Calculations on Nb₂O₅ in Pmmn, No. 59 with GGA-PBE (remark: doubtful: it includes the strain energy of another functional's geometry) yield an E_form of -2.70 eV atom⁻¹. As measured, Nb2O5 (phase not stated) has a formation enthalpy of -1940 kJ/mol.
Calculations on Mn2CoSn in F-43m with GGA-PBEsol (remark: doubtful: it includes the strain energy of another functional's geometry) yield an E_form of 0.17 eV atom⁻¹.
With GGA-PBEsol, we obtain for CaF2 in Fm-3m a volume of 13.3 Å3/atom. When it is measured, the volume is 13.59 Å³/atom (diffraction).
Calculations on an isolated sheet of PbSnCl₄ (uniaxial Δa/a0 = +1%, with a the shortest lattice vector) with GGA-PBE yield an a-axis length of 4.381 angstrom, a lattice constant b of 7.491 angstrom, a mean NN distance of 2.901 angstrom, an out-of-plane distance between the outermost atoms of 2.978 angstrom, a minimum distance from Sn to its nearest neighbors of 2.888 angstrom and a maximum distance from Sn to its first-shell neighbors of 2.904 angstrom.
Calculations on PbSi3 in R3m with LDA (remark: without LO-TO splitting) yield a maximum zone-center phonon frequency (no LO-TO splitting) of 467 1/cm.
Calculations on AuAg₇InSn in Pm, No. 6 with vdW-DF-C09 yield an E_form of 0.06 eV atom⁻¹.
Calculations on Cr₂WMoN₄ in P3m1, No. 156 ((0001) plane strained biaxially by -2.4%) with GGA-PBE (remark: doubtful) yield an average DOS within approximately ±0.4 eV of the Fermi level of 0.564 states/eV per atom.
With PET-MAD-S 1.6 (machine-learned potential), we obtain for Ge3Si3N8 in Imm2 (+3% biaxial strain in the (001) plane) a volume of 9.4 Å3/atom.
With rSCAN, we obtain for hcp Ag in P63/mmc an average DOS within approximately ±0.2 eV of the Fermi level of 0.266 states/eV per atom and an average Fermi velocity of 14.19 10⁵ m/s.
Calculations on Co₃Cu₄Pt in P3m1, No. 156 with SevenNet-0 (machine-learned potential) yield an elastic stiffness constant C44 of 30.84 GPa.
Calculations on an isolated sheet of MoSeTe (+0.75% in-plane uniaxial strain perpendicular to the shortest lattice vector) with PET-OMat-S (machine-learned potential) (remark: without LO-TO splitting) yield a maximum zone-center phonon frequency (no LO-TO splitting) of 315 1/cm.
With LDA, we obtain for CaSnO₃ in R3m, No. 160 a volume of 12.9 Å3/atom. In experiments on CaSnO3 (Pm-3m), the volume is 10.97 Å³/atom (diffraction).
Calculations on NaNbO₃ in R3m, No. 160 ((112̄0) plane strained biaxially by +3.6%) with PET-OMat-S (machine-learned potential) yield an E_strain of 18.81 meV/atom and a direction-averaged in-plane stress σip (positive for tension) of 5.887 GPa.
Calculations on Li₂V₃O₄F₄ in Pm, No. 6 with PBE+U yield a volume of 11.5 Å3/atom.
With GGA-PBEsol, we obtain for MgCdSn₂O₆ in R3, No. 146 ((0001) plane strained biaxially by +0.5%) an a-axis length of 5.424 angstrom, a lattice parameter c of 14.36 angstrom, a crystal density of 6.399 g/cm3, a mean NN distance of 2.076 angstrom, a minimum distance from Mg to its nearest neighbors of 2.088 angstrom and a maximum distance from Mg to its first-shell neighbors of 2.202 angstrom.
Calculations on HgZnTe2 in R3m with GGA-PBEsol yield a volume of 31.0 Å3/atom.